First-principles data

DFT (r2SCAN) gives orthorhombic Hf$_{2}$ZnGa$_{5}$ (Cmmm) a density ρ of 9.543 g/cm3, a mean nearest-neighbor separation of 2.722 angstrom, a lattice parameter a of 5.485 angstrom, a b of 8.930 angstrom, a cell length c of 5.478 angstrom and a mean bond length at the Ga site for 12-fold coordination of 2.885 angstrom.

r2SCAN+rVV10 gives trigonal Ta$_{2}$Mo$_{2}$Se$_{5}$Te$_{3}$ (P3m1) a density ρ of 7.899 g/cm3, a mean nearest-neighbor separation of 2.615 angstrom, a lattice parameter a of 3.465 angstrom, a cell length c of 26.92 angstrom and an avg. NN distance at the Ta site (6 neighbors) of 2.678 angstrom.

DFT-PBEsol gives orthorhombic GaAl$_{2}$P$_{3}$ (Imm2) a density ρ of 2.949 g/cm3, a mean nearest-neighbor separation of 2.362 angstrom, a lattice parameter a of 3.861 angstrom, a b of 11.58 angstrom, a cell length c of 5.456 angstrom and an avg. NN distance at the P site (4 neighbors) of 2.363 angstrom.

DFT (r2SCAN) predicts that trigonal AuPbAs (P3m1) has a density ρ of 10.84 g/cm3, a mean nearest-neighbor separation of 2.733 angstrom, a lattice parameter a of 4.370 angstrom, a cell length c of 4.438 angstrom and an avg. NN distance at the Pb site (6 neighbors) of 3.215 angstrom.

DFT (r2SCAN) predicts that Sn3Te2Se (R32) has a density ρ of 6.237 g/cm3, a mean nearest-neighbor separation of 3.119 angstrom, a lattice parameter a of 7.219 angstrom, a cell length c of 12.22 angstrom and an avg. NN distance at the Sn site (6 neighbors) of 3.155 angstrom.

DFT-PBEsol predicts that orthorhombic Hf$_{2}$TiAlC$_{4}$ (Pmmm) has a density ρ of 8.895 g/cm3, a mean nearest-neighbor separation of 2.211 angstrom, a lattice parameter a of 3.175 angstrom, a b of 4.425 angstrom, a cell length c of 6.377 angstrom and an avg. NN distance at the Ti site (6 neighbors) of 2.209 angstrom.

DFT (r2SCAN) gives tetragonal Y$_{8}$Si$_{5}$C (I$\bar{4}$) a density ρ of 4.394 g/cm3, a mean nearest-neighbor separation of 2.735 angstrom, a lattice parameter a of 8.583 angstrom, a cell length c of 8.861 angstrom and an average first-shell bond length around the Y site of 3.130 angstrom.

DFT (r2SCAN) gives monoclinic RbSnH (P2$_{1}$/m) a density ρ of 3.705 g/cm3, a mean nearest-neighbor separation of 2.146 angstrom, a lattice parameter a of 5.668 angstrom, a b of 4.682 angstrom, a cell length c of 7.476 angstrom and an angle β between the conventional lattice vectors a and c of 112.0 °.

DFT (r2SCAN) gives trigonal Zr$_{3}$Nb$_{2}$TiN$_{6}$ (P3m1) a density ρ of 7.337 g/cm3, a mean nearest-neighbor separation of 2.218 angstrom, a lattice parameter a of 3.073 angstrom, a cell length c of 16.36 angstrom and an avg. NN distance at the Ti site (6 neighbors) of 2.186 angstrom.

DFT (r2SCAN) predicts that monoclinic LuAgS$_{2}$ (C2) has a density ρ of 6.761 g/cm3, a mean nearest-neighbor separation of 2.630 angstrom, a lattice parameter a of 6.684 angstrom, a b of 3.951 angstrom, a cell length c of 6.545 angstrom and an angle β between the conventional lattice vectors a and c of 99.55 °.

DFT (r2SCAN) predicts that rhombohedral In$_{4}$BN$_{2}$Sb$_{3}$ (R3m) has a density ρ of 6.289 g/cm3, a mean nearest-neighbor separation of 2.282 angstrom, a lattice parameter a of 3.425 angstrom, a cell length c of 67.33 angstrom and an average first-shell bond length around the B site of 1.438 angstrom.

DFT (r2SCAN) gives BaAlAu2Zn (I-4m2) a density ρ of 8.984 g/cm3, a mean nearest-neighbor separation of 2.794 angstrom, a lattice parameter a of 4.467 angstrom, a cell length c of 11.55 angstrom and an avg. NN distance at the Al site (4 neighbors) of 2.615 angstrom.

DFT (r2SCAN) predicts that CdP2 (Pna21) has a density ρ of 4.134 g/cm3, a mean nearest-neighbor separation of 2.295 angstrom, a lattice parameter a of 9.937 angstrom, a b of 5.429 angstrom, a cell length c of 5.193 angstrom and an avg. NN distance at the Cd site (4 neighbors) of 2.590 angstrom. Experimentally, CdP2 (Pna21) has a density of 4.19 g/cm³ (α, single crystal, directly measured density) and a = 9.9, b = 5.408, c = 5.171 Å (diffraction, on the paper's own axes).

DFT (r2SCAN) gives rhombohedral MgAgCl$_{3}$ (R$\bar{3}$) (+4.5% biaxial strain in the (0001) plane) a density ρ of 3.425 g/cm3, a mean nearest-neighbor separation of 2.548 angstrom, a shortest Cl–X distance (X in the first shell) of 2.546 angstrom, a distance from Cl to its farthest first-shell neighbor of 2.557 angstrom and a lattice strain Δd/d$_{0}$ of the (0001) planes of -5.118 %.

DFT (r2SCAN) predicts that orthorhombic ZrSc (Pmma) (3 + 3 superlattice) has a density ρ of 4.695 g/cm3, a mean nearest-neighbor separation of 3.188 angstrom, a lattice parameter a of 5.157 angstrom, a b of 9.937 angstrom, a cell length c of 5.640 angstrom and a mean bond length at the Zr site for 12-fold coordination of 3.219 angstrom.

DFT-PBEsol predicts that monoclinic Ta$_{2}$NbW$_{3}$C$_{4}$ (Pm) has a density ρ of 14.64 g/cm3, a mean nearest-neighbor separation of 2.135 angstrom, a lattice parameter a of 5.295 angstrom, a b of 3.055 angstrom, a cell length c of 7.602 angstrom and an angle β between the conventional lattice vectors a and c of 103.4 °.

DFT (r2SCAN) gives BaCdO2 (R-3m) a density ρ of 7.027 g/cm3, a mean nearest-neighbor separation of 2.506 angstrom, a lattice parameter a of 3.652 angstrom, a cell length c of 17.29 angstrom and an avg. NN distance at the Ba site (6 neighbors) of 2.664 angstrom.

DFT (r2SCAN) predicts that orthorhombic AgNiIn$_{2}$Bi$_{2}$ (F222) has a density ρ of 9.956 g/cm3, a mean nearest-neighbor separation of 2.916 angstrom, a lattice parameter a of 5.692 angstrom, a b of 9.732 angstrom, a cell length c of 9.807 angstrom and an avg. NN distance at the Ni site (10 neighbors) of 2.930 angstrom.

DFT (r2SCAN) predicts that orthorhombic HfW$_{2}$TiO$_{8}$ (Imm2) has a density ρ of 8.782 g/cm3, a mean nearest-neighbor separation of 1.958 angstrom, a lattice parameter a of 6.762 angstrom, a b of 6.788 angstrom, a cell length c of 5.948 angstrom and an avg. NN distance at the W site (6 neighbors) of 1.984 angstrom.

DFT-PBEsol gives VCu5 (Cmmm) (remark: not the ground state) a density ρ of 8.622 g/cm3, a mean nearest-neighbor separation of 2.519 angstrom, a lattice parameter a of 3.697 angstrom, a b of 10.67 angstrom, a cell length c of 3.601 angstrom and an avg. NN distance at the Cu site (12 neighbors) of 2.557 angstrom.

DFT (r2SCAN) gives rhombohedral Cd$_{2}$Mg$_{2}$S$_{3}$Te (R3m) a density ρ of 3.933 g/cm3, a mean nearest-neighbor separation of 2.520 angstrom, a lattice parameter a of 4.196 angstrom, a cell length c of 41.31 angstrom and an avg. NN distance at the Mg site (4 neighbors) of 2.502 angstrom.

DFT (r2SCAN) gives orthorhombic RhPt$_{3}$ (Pmmm) a density ρ of 19.17 g/cm3, a mean nearest-neighbor separation of 2.734 angstrom, a lattice parameter a of 2.764 angstrom, a b of 3.898 angstrom, a cell length c of 5.533 angstrom and a minimum Rh–neighbor distance d$_{min}$ of 2.747 angstrom.

DFT (r2SCAN) gives monoclinic SbGa$_{3}$N$_{3}$As (Cm) a density ρ of 6.142 g/cm3, a mean nearest-neighbor separation of 2.047 angstrom, a lattice parameter a of 12.94 angstrom, a b of 3.465 angstrom, a cell length c of 5.794 angstrom and an angle β between the conventional lattice vectors a and c of 111.2 °.

DFT (r2SCAN) predicts that hexagonal Mg$_{3}$In (P6$_{3}$/mmc) has a density ρ of 3.511 g/cm3, a mean nearest-neighbor separation of 3.148 angstrom, a lattice parameter a of 6.299 angstrom, a cell length c of 5.169 angstrom and an avg. NN distance at the Mg site (12 neighbors) of 3.155 angstrom.